D019 Fe3Ga [P63/mmc], -0.8% biaxial strain in the (10-10) plane by HSE06 -> mean density of states in a window of roughly ±0.2 eV centred on EF 0.386 states/eV per atom, spin polarisation in the vicinity of the Fermi level -30.34 %, highest spin moment of any atom 3.080 μB [measured: unstrained Fe3Ga (Fm-3m): ordered moment = 2.5 μB (for Fe)]
LaPt₂ZnSi₂ [P3̄m1, #164] by HSE06 -> mean density of states in a window of roughly ±0.2 eV centred on EF 0.360 states/eV per atom
LiPd₂In [Fm3̄m, #225] by optB88-vdW -> mean density of states in a window of roughly ±0.2 eV centred on EF 0.418 states/eV per atom, mean carrier speed at the Fermi energy 7.667 10⁵ m/s
HfRuRhGa [F-43m], +4.5% biaxial strain in the (001) plane by HSE06 -> mean density of states in a window of roughly ±0.2 eV centred on EF 0.078 states/eV per atom, energy difference ΔE with respect to the unstrained lattice 72.18 meV/atom, average in-plane normal stress (+ tensile, − compressive) 16.24 GPa
TaAgGa [P4/nmm, #129] by AM05 -> mean density of states in a window of roughly ±0.2 eV centred on EF 0.539 states/eV per atom
RbLiCdF6 [P312] by HSE06 (remark: doubtful: a missing or small moment may come from starting with too little spin, or none) -> mean density of states in a window of roughly ±0.2 eV centred on EF 0.849 states/eV per atom
NiAgCu₃ [Imm2, #44], -3% biaxial strain in the (001) plane by AM05 -> mean density of states in a window of roughly ±0.2 eV centred on EF 0.469 states/eV per atom
SrLaAg₂Ge₂ [P3̄m1, #164] by HISS+SOC -> mean density of states in a window of roughly ±0.2 eV centred on EF 0.438 states/eV per atom
Li2MgGa [Fm-3m] by HSE06 -> mean density of states in a window of roughly ±0.2 eV centred on EF 0.258 states/eV per atom, mean carrier speed at the Fermi energy 11.14 10⁵ m/s, G_Hill 24.38 GPa, Hill Young's modulus EH 59.11 GPa, C11 45.60 GPa, C12 28.55 GPa
PbCdSnSe₃ [P3m1, #156], on the lattice of PbCdSnS3 by r2SCAN+SOC -> mean density of states in a window of roughly ±0.2 eV centred on EF 0.018 states/eV per atom
MgHfRuPt [F4̄3m, #216] by PBEsol -> mean density of states in a window of roughly ±0.2 eV centred on EF 0.150 states/eV per atom, mean carrier speed at the Fermi energy 4.757 10⁵ m/s, G_Hill 84.27 GPa, Hill Young's modulus EH 218.7 GPa, C11 276.1 GPa, C12 132.2 GPa
Zr₃CuAl₃Ge₂ [P6̄2m, #189] by r2SCAN+SOC (remark: doubtful: the average over energy may be far from the value at the Fermi level itself, and can even change the other way) -> mean density of states in a window of roughly ±0.2 eV centred on EF 0.267 states/eV per atom
PbIn₂S₂Te₂ [R3m, #160] by vdW-DF3-opt2 -> mean density of states in a window of roughly ±0.2 eV centred on EF 0.327 states/eV per atom
Y2In3Al3 [Pmmm] by HSE12s (remark: doubtful: the k-mesh, or the interpolation on it, may be too coarse) -> mean density of states in a window of roughly ±0.2 eV centred on EF 0.392 states/eV per atom
T′-La₂CuO₄ [I4/mmm, #139], +3% biaxial strain in the (110) plane, other dimensions held by r²SCAN -> mean density of states in a window of roughly ±0.2 eV centred on EF 0.112 states/eV per atom, energy difference ΔE with respect to the unstrained lattice 24.82 meV/atom, average in-plane normal stress (+ tensile, − compressive) 8.639 GPa
Zr₂PdNi₃Al₂ [P3m1, #156] by PBEsol -> mean density of states in a window of roughly ±0.2 eV centred on EF 0.671 states/eV per atom, G_Hill 60.44 GPa, Hill Young's modulus EH 161.2 GPa, C11 248.7 GPa, C12 128.3 GPa, C13 112.6 GPa